1. Fm-3m Ag(110) on Fd-3m ZnAl2S4(110): r2SCAN+rVV10 smallest cross-interface atomic separation 2.44 Å, interfacial dipole -0.545 eV
2. AlSb(110) with a NbRuSb(110) overlayer: r2SCAN+rVV10 with HSE06 band edges valence-band edge of NbRuSb above that of AlSb 0.463 eV, conduction-band edge of NbRuSb above that of AlSb -0.0975 eV
3. rock-salt tantalum(IV) carbide: r2SCAN meta-GGA energy released upon reaction with solid Ni 0.18 eV per Ni atom, first-step nickel uptake by weight of starting material 15.2 %
4. tetragonal MgZnSe2 in I-42d, (110) facet: r2SCAN meta-GGA valence band maximum below the vacuum level 6.25 eV
5. LaOF(100) with a Sr2TiO4(001) overlayer, fit 2: r2SCAN+rVV10 with HSE06 band edges valence-band edge of Sr2TiO4 above that of LaOF 0.379 eV, conduction-band edge of Sr2TiO4 above that of LaOF -2.48 eV
6. In0.1875Al0.375Ga0.4375As/Al0.625Ga0.375As0.8125P0.1875, coherently strained to (001)-oriented GaAs: HSE06 + SOC conduction-band edge of Al0.625Ga0.375As0.8125P0.1875 above that of In0.1875Al0.375Ga0.4375As 0.0453 eV, valence-band edge of In0.1875Al0.375Ga0.4375As above that of Al0.625Ga0.375As0.8125P0.1875 0.277 eV, computed band gap of In0.1875Al0.375Ga0.4375As 1.60 eV, computed band gap of Al0.625Ga0.375As0.8125P0.1875 1.92 eV
7. YRh2(100)/Ba3GeO(010) Schottky contact: r2SCAN+rVV10 with HSE06 band edges (remark: this method failed a lab check: a barrier's change between two metals on one substrate) barrier height ΦBn 0.790 eV, barrier height ΦBp -0.210 eV
8. Im-3m Na(100) on C2/m Lu2Si2O7(110): r2SCAN+rVV10 smallest cross-interface atomic separation 2.29 Å, interfacial dipole 0.0287 eV
9. Ar(110) with a RuSi(110) overlayer: r2SCAN+rVV10 with HSE06 band edges valence-band edge of RuSi above that of Ar 5.52 eV, conduction-band edge of RuSi above that of Ar -4.20 eV
10. Mg(0001) deposited on hexagonal La(0001): r2SCAN+rVV10 work of separation 1.52 J m⁻², smallest cross-interface atomic separation 3.18 Å, ΔΦ (Mg relative to La) 0.485 eV
11. Ta3AlC2(0001) deposited on WC(10-11): r2SCAN+rVV10 work of separation 5.65 J m⁻², smallest cross-interface atomic separation 2.33 Å, ΔΦ (Ta3AlC2 relative to WC) 0.884 eV
12. P3121 AlAsO4(01-12) on P3221 SiO2(10-11), fit 2: r2SCAN+rVV10 smallest cross-interface atomic separation 1.57 Å
13. Pt(100) deposited on Sr2Ta2O7(010), fit 2: r2SCAN+rVV10 smallest cross-interface atomic separation 2.19 Å, interfacial dipole 1.47 eV
14. Sr3GeO(010) with a Si2CN4(100) overlayer: r2SCAN+rVV10 with HSE06 band edges valence-band edge of Si2CN4 above that of Sr3GeO -3.60 eV, conduction-band edge of Si2CN4 above that of Sr3GeO 1.51 eV
15. Sr2Nb5O9(001) deposited on NbB2(10-11): r2SCAN+rVV10 work of separation 1.59 J m⁻², smallest cross-interface atomic separation 2.26 Å, ΔΦ (Sr2Nb5O9 relative to NbB2) -1.32 eV
16. interface between Ca3Hf and Al2O3: r2SCAN meta-GGA (remark: a learned potential made the glass; this method failed a lab check: effective work function on HfO₂) EWF 3.27 eV
17. NdSe(100) deposited on LaVO4(010): r2SCAN+rVV10 smallest cross-interface atomic separation 2.23 Å, interfacial dipole -1.10 eV
18. P63/mmc Ti2GaN(0001) on Pnma GdScO3(100): r2SCAN+rVV10 with HSE06 band edges (remark: this method failed a lab check: a barrier's change between two metals on one substrate; 4f levels left out) barrier height ΦBn 1.39 eV, barrier height ΦBp 4.89 eV
19. In0.9375Ga0.0625As/In0.875Ga0.125P, coherently strained to (001)-oriented InP: HSE06 + SOC conduction-band edge of In0.875Ga0.125P above that of In0.9375Ga0.0625As 0.478 eV, valence-band edge of In0.9375Ga0.0625As above that of In0.875Ga0.125P 0.521 eV, computed band gap of In0.9375Ga0.0625As 0.346 eV, computed band gap of In0.875Ga0.125P 1.35 eV
20. BaS3(101) with a trigonal La2O3(0001) overlayer: r2SCAN+rVV10 with HSE06 band edges valence-band edge of La2O3 above that of BaS3 -0.762 eV, conduction-band edge of La2O3 above that of BaS3 2.06 eV
21. TiN(100)/ZnSb2O6(100) Schottky contact: r2SCAN+rVV10 with HSE06 band edges (remark: this method failed a lab check: a barrier's change between two metals on one substrate) barrier height ΦBn -0.369 eV, barrier height ΦBp 3.18 eV
22. BaO(100) with a LiH(100) overlayer: r2SCAN+rVV10 with HSE06 band edges valence-band edge of LiH above that of BaO 0.154 eV, conduction-band edge of LiH above that of BaO 0.890 eV
23. NdSe(100) deposited on TbTe(100): r2SCAN+rVV10 work of separation 1.23 J m⁻², smallest cross-interface atomic separation 2.84 Å, ΔΦ (NdSe relative to TbTe) -0.793 eV
24. I41/a BaMoO4(001) on Fd-3m Ge(100): r2SCAN+rVV10 work of separation 0.673 J m⁻², smallest cross-interface atomic separation 1.99 Å, interfacial dipole -1.34 eV
25. AlAs(110) with a BiFeO3(11-20) overlayer: r2SCAN+rVV10 with HSE06 band edges valence-band edge of BiFeO3 above that of AlAs -1.67 eV, conduction-band edge of BiFeO3 above that of AlAs -0.270 eV
26. Ir(110)/GdAlO3(001) Schottky contact: r2SCAN+rVV10 with HSE06 band edges (remark: this method failed a lab check: a barrier's change between two metals on one substrate; 4f levels left out) barrier height ΦBn 4.30 eV, barrier height ΦBp 2.54 eV
27. ThSiO4 in P21/c: r2SCAN meta-GGA mean atomic volume 12.4 Å3/atom; vs measured: volume 12.38 Å³/atom (diffraction)
28. film of V on Cd2SeTe(001): r2SCAN with HSE06 band edges (remark: this method failed a lab check: a barrier's change between two contacts on one III–V crystal; this method failed a lab check: a barrier's change between two nitrides or other such compounds on Si or Ge) barrier height ΦBn 0.0410 eV, barrier height ΦBp 1.06 eV
29. YB6(110) deposited on AgGaS2(101): r2SCAN+rVV10 (remark: this method failed a lab check: work of separation) work of separation 1.54 J m⁻²
30. ScPt3(100)/FeSi2(110) Schottky contact: r2SCAN+rVV10 with HSE06 band edges (remark: this method failed a lab check: a barrier's change between two metals on one substrate) barrier height ΦBn 1.28 eV, barrier height ΦBp 0.345 eV
31. Cu3Au(111)–monolayer BiOCl interface: r2SCAN+rVV10 unrelaxed work of adhesion 0.400 J m⁻², interface distance d 2.83 Å, contact work function 4.92 eV, change in E_vac after adding the 2D layer -0.436 eV
32. TaB(010) deposited on KCl(100): r2SCAN+rVV10 (remark: this method failed a lab check: work of separation) work of separation 0.486 J m⁻²